Calculated properties

In the lab, BN (hexagonal (layered), P63/mmc) shows a smallest direct gap of 6.42 eV (film, 300 K, photocurrent excitation spectroscopy). We ran DD-r2SCANH on zincblende boron nitride (under +0.75% shear between [110] and [001]) and found that its calculated smallest direct gap is 11.51 eV.
When GaIrMgTi (F4̄3m) is calculated with HSE, the calculated smallest direct gap is 1.777 eV.
In experiments on unstrained CdGa2Se4 (thiogallate, I-4), the smallest direct gap is 2.32 eV (300 K, allowed transition, optical). When CdGa₂Se₄ (cadmium selenogallate) (P4̄2m) (using the MgGa₂Se₄ cell parameters) is calculated with HSE, the calculated smallest direct gap is 2.060 eV.
When MgCO₃ (magnesium carbonate) (P321) (+1% [0001] uniaxial strain) is calculated with GW (G₀W₀@r2SCAN), the calculated smallest direct gap is 8.623 eV.
We ran GLLB-SC on Ga₂InP₃ (P3m1) (under biaxial strain of -0.8% in the (0001) plane) and found that its calculated smallest direct gap is 1.868 eV.
As measured, WS2 (P63/mmc) has a smallest direct gap of 1.97 eV (roughly, as the A exciton's energy, at an unstated temperature, by spectroscopic ellipsometry, on exfoliated multilayer flakes). We ran r2SCAN+rVV10 on tungstenite (tungsten disulphide) (P6₃/mmc) (uniaxially strained by -4.5% along [11̄00], zero transverse strain) and found that its calculated smallest direct gap is 2.212 eV.
We ran HSE on As₂BrCa₄H (R3̄m) (using the Sr₄As₂HBr cell parameters) and found that its calculated smallest direct gap is 2.542 eV.
We ran HSE on CdMgPbSe₄Zn (I4̄) (-1% [110] uniaxial strain) and found that its calculated smallest direct gap is 2.830 eV.